## Ga₂AlSbAs₂ (100) [Imm2], 8.3 Å thick film
LAK results
computed band gap: 1.13 eV

## rutile-type silica (100), 8.5 Å thick film
HSE06@PBE results
computed band gap: 6.51 eV
experimental value: bulk SiO2 (P42/mnm): optical gap = 8.75 eV (single crystal, 290 K, optical absorption threshold)

## SnGeSeTe [R3m]
GGA-PBEsol results
lattice constant a: 4.182 Å
lattice constant c: 20.90 Å

## paratellurite (tellurium dioxide), Oᵢ⁰ defect, 24-atom host supercell, Te-rich regime
WC results
remark: doubtful: it includes the strain energy of another functional's geometry
formation energy: 2.77 eV

## Hf₂Te₃S₃, Te_S⁰ defect (site 1 of 3) in a sheet, supercell of 32 atoms at an in-plane biaxial strain of +1%
GGA-PBEsol results
height between the outermost atoms: 6.644 Å
largest shift of a host atom: 0.251 Å

## Si9C8N [R3m], far pair
PET-MAD-S 1.6 (machine-learned potential) results
interaction energy of the pair (negative for attraction): 0.737 eV

## VSnS4 [C2/m]
LDA results
volume: 18.6 Å³/atom

## PdNiGeSi [P2₁/m], Ge_Pd⁰ defect, 32-atom simulation cell, with respect to the elemental phases
GGA-PBE results
remark: doubtful: it includes the strain energy of another functional's geometry
formation energy: 2.65 eV

## SrMgC₂O₆ [Pmc2₁]
GGA-PBEsol results
hole mass (harmonic mean over directions): 2.322 m_e

## B1 zirconium nitride (110), 4.8 Å thick film
WC results
density of states within about 0.2 eV of the Fermi level: 0.597 states/eV per atom

## TlAlPAs [P3m1], (11-20) surface, 6.2 Å film
GGA-PBEsol results
ionization potential: 5.40 eV

## Hf2TiSnS8 [Pm]
GGA-PBE results
remark: doubtful: it includes the strain energy of another functional's geometry
formation energy: -1.20 eV/atom